{"compound": "InAl2AsSb2", "space_group": "Cm, no. 8", "method": "DFT-r2SCAN", "remark": "doubtful", "hole mass (harmonic mean over directions) [m_e]": 0.172}
{"compound": "ferroelectric lithium niobate", "space_group": "R3c, no. 161", "system": "(11-20) surface, 5.1 Å film", "method": "DFT-PBEsol", "ionization energy [eV]": 6.37}
{"compound": "double perovskite Cs2AgInF6", "space_group": "Fm-3m", "system": "(110) surface, 9.6 Å film", "method": "HSE06@PBE", "ionization energy [eV]": 7.65}
{"compound": "Hf6C5", "space_group": "C2/m, no. 12", "method": "DFT-PBE", "volume [Å³/atom]": 13.7}
{"compound": "TaSSe", "system": "P substituting for S in a sheet, 1 in 12", "method": "PET-OMAD-S (machine-learned potential)", "substitution energy [eV]": 1.47}
{"compound": "Li5NCl2", "space_group": "R-3m, no. 166", "system": "point defect O_N, 1 in 4", "method": "DFT-r2SCAN", "substitution energy [eV]": -1.83}
{"compound": "B2S2Te", "system": "neutral S vacancy in a sheet, 35-atom cell", "method": "DFT-PBE", "height between the outermost atoms [Å]": 6.444, "mean outward shift of the defect site's first shell of neighbours [Å]": 0.133, "largest shift of a host atom [Å]": 0.178}
{"compound": "TiSiO4", "space_group": "I-4m2", "method": "DFT-PBEsol", "remark": "doubtful", "mean electron effective mass [m_e]": 1.06}
{"compound": "cubic zirconia", "space_group": "Fm-3m, no. 225", "method": "DFT-PBEsol", "bulk modulus [GPa]": 254, "observed": "ZrO2 (cubic, Fm-3m): bulk modulus 239 GPa (film, nanostructure, nanocrystalline, 5-10 nm grains, stabilizer-free, derived from indentation, nanoindentation)"}
{"compound": "magnesium germanium arsenide", "space_group": "I-42d, no. 122", "system": "(110) surface, 10.6 Å film", "method": "PBE+D3", "remark": "doubtful: it includes the strain energy of another functional's geometry", "surface energy [J/m2]": 0.76}
{"compound": "stishovite (silica)", "system": "(101) surface, 4.5 Å film", "method": "HSE06@PBE", "calculated smallest direct gap [eV]": 7.151, "observed": "bulk SiO2 (P42/mnm): optical gap 8.75 eV (single crystal, 290 K, optical absorption threshold)"}
{"compound": "B2NP", "space_group": "P3m1, no. 156", "system": "neutral point defect Va_B (3-fold site), 36-atom cell", "method": "GFN1-xTB (tight binding)", "calculated widest gap near the Fermi level [eV]": 1.033, "calculated gap between filled and empty levels [eV]": 0.000}
{"compound": "zirconium silicon telluride", "space_group": "P4/nmm, no. 129", "system": "point defect P_Te, 1 in 16", "method": "DFT (LDA)", "calculated gap between filled and empty levels [eV]": 0.000}
{"compound": "In2ScGaO6", "space_group": "R3, no. 146", "system": "point defect Cd_Ga, 1 in 4", "method": "DFT-HSE06", "calculated widest gap near the Fermi level [eV]": 3.124, "calculated gap between filled and empty levels [eV]": 0.000, "net spin moment of the cell [μB]": 1, "largest spin moment on one atom [μB]": 0.130}
{"compound": "CuPt-ordered Ga2AsSb", "space_group": "R3m, no. 160", "system": "neutral point defect Ga_i, 28-atom cell", "method": "DFT-PBEsol", "remark": "doubtful", "density of states within about 0.4 eV of the Fermi level [states/eV per atom]": 0.114}
{"compound": "Hf3MoN2", "space_group": "Amm2, no. 38", "method": "DFT-PBE", "density of states within about 0.4 eV of the Fermi level [states/eV per atom]": 0.488}